First-principles data

compound  space group  case  theory  theoretical electronic band gap [eV]  experimental value
AgGaInPt  F4̄3m  -  PBEsol  0.0  -
F₂HP  P2₁2₁2₁  -2.25% (001) biaxial strain  r2SCAN+D3(BJ)  3.2  -
B₂GaN₂P  P3m1  -  r2SCAN+rVV10  0.9  -
ordered CdS₀.₅Se₀.₅  P3m1  -  HSE06@PBE  1.6  -
calcite-type indium borate  -  -  GW (G₀W₀@PBE)  4.9  band gap 5.4 eV (powder)
Mo₃S₇TeW  P3m1  +2% (0001) biaxial strain  HSE06@PBE  0.6  -
BaSe  Fm-3m  on the lattice of BaS  LDA  1.4  unstrained BaSe (Fm-3m): band gap 3.6 eV
MgZnO2  P3m1  at 8 GPa  GW (G₀W₀@PBE)  3.7  MgZnO2 (alloy, P63mc): band gap 4.5 eV (film)
2H-WTe2  P63/mmc  -  B3PW91  1.7  WTe2 (1T' monolayer, Pmn21): band gap 0.06 eV (monolayer, film, ARPES)
O₄Rh₃  Fd3̄m  -  HSEsol  1.9  -
titanium orthosilicate (TiSiO₄)  Cmmm  -  r2SCAN  1.5  -
CuMn₂SSe₂  P3m1  -  LDA  0.0  -